Calculated properties

## Ag2Al2Cu3 (C2/m, no. 12)
AM05 results
remark: doubtful: it includes the strain energy of another functional's geometry
energy of formation: -0.13 eV per atom

## I2Mg2Se (P-3m1, no. 164)
PET-OMAD-S+D3(BJ) (machine-learned potential) results
shear modulus (Hill average): 23.54 GPa
Young's modulus (Hill average): 57.89 GPa
elastic constant C11: 80.52 GPa
elastic constant C12: 22.68 GPa
elastic constant C13: 14.97 GPa
elastic constant C33: 59.68 GPa

## TlSe-type In0.5Ga0.5Se
GGA-PBEsol results
energy of formation: -0.50 eV per atom

## calcium metaborate (CaB2O4) (Cccm, no. 66)
GGA-PBEsol results
volume: 9.5 Å³ per atom
measured: CaB2O4 (Pccn): volume 10.35 Å³/atom (diffraction)

## HNbSe2 (R3m, no. 160), at the lattice parameters of NbS2H
SOGGA results
calculated band gap: 0.77 eV

## tetragonal CuO2Sr
optPBE-vdW results
remark: without LO-TO splitting
top optical phonon: 482 cm⁻¹
measured: CuO2Sr (Cmcm): highest zone-centre phonon 580 cm⁻¹ (single crystal, polarized far-infrared reflectivity fit)

## AlCd4InSi2Sr2 (C2, no. 5)
PET-MAD-S 1.6 (machine-learned potential) results
shear modulus (Hill average): 28.77 GPa
Young's modulus (Hill average): 73.17 GPa
Poisson's ratio (Hill average): 0.272
longitudinal speed of sound in a polycrystal: 4.003 km/s
transverse speed of sound in a polycrystal: 2.241 km/s
elastic Debye temperature: 258.0 K

## Ba3Hf2O7 (I4/mmm)
HSE results
calculated smallest direct gap: 5.278 eV

## Lu3S2 (R-3m, no. 166)
GGA-PBEsol results
energy of formation: -1.58 eV per atom

## beryllium oxide (BeO) (I4/m, no. 87)
r²SCAN50 results
calculated smallest direct gap: 11.67 eV
measured: BeO (wurtzite, P63mc): band gap 10.6 eV

## Al2As2GaSb (I-4m2, no. 119)
LDA results
energy of formation: -0.28 eV per atom

## FGeLaN2 (Cmcm, no. 63), uniaxial ε_[100] = -2.4%, ε_⊥ = 0
r²SCAN results
energy relative to the unstrained cell: 3.747 meV/atom
uniaxial stress, positive in tension: -3.181 GPa

## CdHg3Se3Te (R3m)
vdW-DF2 results
remark: without LO-TO splitting
top optical phonon: 156 cm⁻¹

## Sn5GeSe6 (C2/m)
optB88-vdW results
remark: doubtful: it includes the strain energy of another functional's geometry
energy of formation: -0.45 eV per atom

## C2F2O6Rb5Tl (Pm, no. 6)
GGA-PBEsol results
volume: 18.5 Å³ per atom

## AgPd2Pt (P4/mmm, no. 123)
GGA-PBEsol results
remark: doubtful
density of states within about 0.2 eV of the Fermi level: 1.043 states/eV per atom
mean Fermi velocity: 3.266 10⁵ m/s

## GeInNaO4 (I-4, no. 82)
HSE results
mean electron mass: 0.42 electron masses

## CoHgMg2Zn2 (C2/m, no. 12), at the lattice parameters of Mg2CoZn2Cu
HSE results
density of states within about 0.2 eV of the Fermi level: 0.354 states/eV per atom

## aluminum niobate (AlNbO4) (I-4m2, no. 119)
GGA-PBEsol results
remark: without LO-TO splitting
top optical phonon: 697 cm⁻¹

## BaC2O6Sr (P21/m, no. 11)
B1WC results
calculated band gap: 6.15 eV

## BaSnSb2O8 (P-3m1)
HSE06+BSE results
binding energy of the lowest direct exciton: 0.721 eV
energy of the lowest bright exciton: 2.484 eV

## C4NbVW2 (Cmm2, no. 35)
PET-OMat-S (machine-learned potential) results
bulk modulus: 321 GPa

## TaVGe (Fmmm)
HSE results
calculated band gap: 0.00 eV

## KSrHgAs (F-43m)
GGA-PBEsol results
elastic constant C44: 21.63 GPa
Poisson's ratio (Hill average): 0.232
longitudinal speed of sound in a polycrystal: 3.202 km/s
transverse speed of sound in a polycrystal: 1.892 km/s
elastic Debye temperature: 204.1 K